formula & space group & case & functional & remark & result & experiment \\
\hline
rhombohedral KYIn$_2$Br$_6$ & R3 & neutral Y-on-In antisite (site 1 of 2), 30-atom cell & DFT (PBEsol) & doubtful: the run may have ended in a false, metastable or unconverged electronic or spin state & computed largest spacing between adjacent energy levels near the Fermi level 2.468 eV; computed ε(lowest unoccupied) − ε(highest occupied) 0.000 eV & - \\
cubic Cs$_2$GeBr$_6$ & Fm$\bar{3}$m & neutral Ge vacancy, 36-atom cell & r2SCAN+rVV10 & doubtful & computed largest spacing between adjacent energy levels near the Fermi level 0.323 eV & - \\
orthorhombic CdZn$_5$Se$_6$ & C222 & Fe incorporated on the Zn sublattice (site 1 of 3), 1 in 10 & PBEsol+SOC & doubtful & computed largest spacing between adjacent energy levels near the Fermi level 0.420 eV & undoped CdZn5Se6 (alloy, F-43m): band gap 2.43 eV (295 K, free-exciton photoluminescence) \\
rhombohedral Ca$_2$LaFeO$_6$ & R$\bar{3}$ & - & r2SCAN+rVV10 & not the ground state & computed largest spacing between adjacent energy levels near the Fermi level 1.254 eV; computed ε(lowest unoccupied) − ε(highest occupied) 1.254 eV & - \\
hexagonal AgAlO$_2$ & P6$_3$/mmc & Pt incorporated on the Ag sublattice, 1 in 8 & WC & - & computed largest spacing between adjacent energy levels near the Fermi level 0.867 eV; computed ε(lowest unoccupied) − ε(highest occupied) 0.000 eV & undoped AgAlO2 (β, cristobalite type): band gap 2.83 eV \\
scheelite-type LuVO$_4$ & I4$_1$/a & Sb incorporated on the vanadium sublattice, 1 in 4 & r2SCANh+SOC & - & computed largest spacing between adjacent energy levels near the Fermi level 4.064 eV; computed ε(lowest unoccupied) − ε(highest occupied) 4.064 eV & undoped LuVO4 (I41/amd): band gap 3.8 eV (single crystal) \\
orthorhombic Pb$_6$Se$_5$Te & Pmmm & Br incorporated on the Se sublattice (site 2 of 3), 1 in 20 & HSE06 hybrid DFT & - & computed largest spacing between adjacent energy levels near the Fermi level 0.631 eV; computed ε(lowest unoccupied) − ε(highest occupied) 0.000 eV & - \\
anhydrous phase B-type Mg$_{14}$Ge$_5$O$_{24}$ & - & neutral O vacancy (site 3 of 9), 86-atom cell & r2SCAN+rVV10 & - & computed largest spacing between adjacent energy levels near the Fermi level 3.103 eV; computed ε(lowest unoccupied) − ε(highest occupied) 3.103 eV & - \\
ordered inverse spinel Zn$_2$TiO$_4$ & - & Bi incorporated on the Zn sublattice (6-fold site), 1 in 8 & DFT (PBEsol) & - & computed largest spacing between adjacent energy levels near the Fermi level 1.409 eV; computed ε(lowest unoccupied) − ε(highest occupied) 0.000 eV & undoped Zn2TiO4 (cubic inverse spinel, Fd-3m): optical gap 3.44 eV (direct Tauc plot, phase assigned within multiphase powder, diffuse reflectance Tauc plot) \\
tetragonal ZnBr$_2$ & I$\bar{4}$2d & Hg incorporated on the Zn sublattice, 1 in 10 & HSE06 hybrid DFT & - & computed largest spacing between adjacent energy levels near the Fermi level 3.951 eV; computed ε(lowest unoccupied) − ε(highest occupied) 3.951 eV & - \\
hexagonal Sr$_3$NBi & P6$_3$/mmc & O incorporated on the N sublattice, 1 in 6 & r2SCAN+D3(BJ) & - & computed largest spacing between adjacent energy levels near the Fermi level 0.923 eV; computed ε(lowest unoccupied) − ε(highest occupied) 0.000 eV & Sr3NBi (Pm-3m): optical gap 0.89 eV (at an unstated temperature, by diffuse reflectance, on a powder) \\
orthorhombic BaSr$_3$S$_4$ & Cmmm & P incorporated on the S sublattice (next to 1 Ba and 5 Sr), 1 in 16 & DFT (PBEsol) & - & computed largest spacing between adjacent energy levels near the Fermi level 1.420 eV; computed ε(lowest unoccupied) − ε(highest occupied) 0.056 eV & - \\
orthorhombic Ba$_2$Ti$_{13}$O$_{22}$ & Cmce & S incorporated on the O sublattice (site 5 of 7), 1 in 44 & HISS+SOC & doubtful: the cell isn't fully relaxed & computed largest spacing between adjacent energy levels near the Fermi level 1.269 eV; computed ε(lowest unoccupied) − ε(highest occupied) 1.269 eV & - \\
CdZn7S6Se2 & P1 & neutral Zn vacancy (site 5 of 7), 32-atom cell & AM05 & doubtful: the moment doesn't fit the electron count, so bands are partly filled on this k-mesh & computed largest spacing between adjacent energy levels near the Fermi level 1.636 eV; computed ε(lowest unoccupied) − ε(highest occupied) 0.000 eV & - \\
rhombohedral Ba$_2$BiTaO$_6$ & - & Pt incorporated on the Bi sublattice, 1 in 4 & LC-ωPBE & doubtful & computed largest spacing between adjacent energy levels near the Fermi level 2.197 eV & Ba2BiTaO6 (R-3): band gap 3.2 eV (film, 40 nm, optical absorption) \\
rhombohedral SrMgS$_2$O$_8$ & R$\bar{3}$ & - & BEEF-vdW & - & computed largest spacing between adjacent energy levels near the Fermi level 6.489 eV; computed ε(lowest unoccupied) − ε(highest occupied) 6.489 eV & - \\
hexagonal InGaO$_3$ & P6$_3$/mmc & - & DD-PBE0 & - & computed largest spacing between adjacent energy levels near the Fermi level 3.922 eV; computed ε(lowest unoccupied) − ε(highest occupied) 3.922 eV & InGaO3 (β-Ga2O3 type, C2/m): band gap 3.3 eV (approximate) \\
monoclinic LaTeO$_4$F & C2/m & neutral O vacancy (site 1 of 3), 28-atom cell & PBE0 & - & computed largest spacing between adjacent energy levels near the Fermi level 5.005 eV; computed ε(lowest unoccupied) − ε(highest occupied) 5.005 eV & - \\
Ca4Al6O13 & I-43m & S substituting for O (3-fold site), 1 in 26 & HSE12s & - & computed largest spacing between adjacent energy levels near the Fermi level 5.000 eV; computed ε(lowest unoccupied) − ε(highest occupied) 5.000 eV & - \\
monoclinic Li$_3$LaAt$_6$ & C2 & - & r2SCAN meta-GGA & - & computed largest spacing between adjacent energy levels near the Fermi level 3.123 eV; computed ε(lowest unoccupied) − ε(highest occupied) 3.123 eV & - \\
hexagonal GaTe & P63/mmc & Be substituting for Te, 6.25% Be & HSE06 hybrid DFT & - & computed largest spacing between adjacent energy levels near the Fermi level 0.750 eV; computed ε(lowest unoccupied) − ε(highest occupied) 0.000 eV & GaTe (P63/mmc): smallest direct gap 1.45 eV (film, optical transmission) \\
tetragonal MgLa$_2$SiO$_6$ & I4/m & Au incorporated on the Mg sublattice, 1 in 4 & HSE06 hybrid DFT & doubtful & computed largest spacing between adjacent energy levels near the Fermi level 2.342 eV & - \\
Ba3SiO & Pnma & - & r2SCANh & - & computed largest spacing between adjacent energy levels near the Fermi level 0.893 eV; computed ε(lowest unoccupied) − ε(highest occupied) 0.893 eV & band gap 0.62 eV (orthorhombic inverse perovskite, ceramic, 300 K, diffuse reflectance) \\
orthorhombic GaAl$_3$Sb$_4$ & Pmm2 & neutral Sb-on-Al antisite (site 2 of 2), 32-atom cell & HSE06 hybrid DFT & doubtful & computed largest spacing between adjacent energy levels near the Fermi level 0.401 eV & - \\